Computed values

diphosphorus pentaselenide (P21/c)
functional: HSE06
computed smallest direct band-gap energy E_g,dir: 2.44 eV

EuLiPSe4 (Ama2), on the r2SCAN+rVV10 structure
functional: B3LYP
computed smallest direct band-gap energy E_g,dir: 1.60 eV
observed: band gap 2.0 eV

Na2Zn3(SeO3)4 (C2/c), on the r2SCAN structure
functional: B3LYP
computed smallest direct band-gap energy E_g,dir: 5.60 eV

half-Heusler BiGdPd
functional: PBE0
computed smallest direct band-gap energy E_g,dir: 0.96 eV
observed: band gap 0.08 eV (polycrystal, Arrhenius slope of high-temperature resistivity)

monoclinic NiP2 (C2/c), on the r2SCAN structure
functional: DD-RSH-CAM
computed smallest direct band-gap energy E_g,dir: 1.42 eV
observed: band gap 0.5 eV (monoclinic, polycrystal, thermal gap, extrapolated to 0 K, resistivity versus temperature)

titanium(II) bromide (P-3m1)
functional: r2SCAN0
computed smallest direct band-gap energy E_g,dir: 4.18 eV

half-Heusler titanium nickel stannide
functional: r2SCAN, corrected for spin-orbit coupling
computed smallest direct band-gap energy E_g,dir: 1.35 eV

FePb4S14Sb6 (P21/c)
functional: PBE0
computed smallest direct band-gap energy E_g,dir: 2.71 eV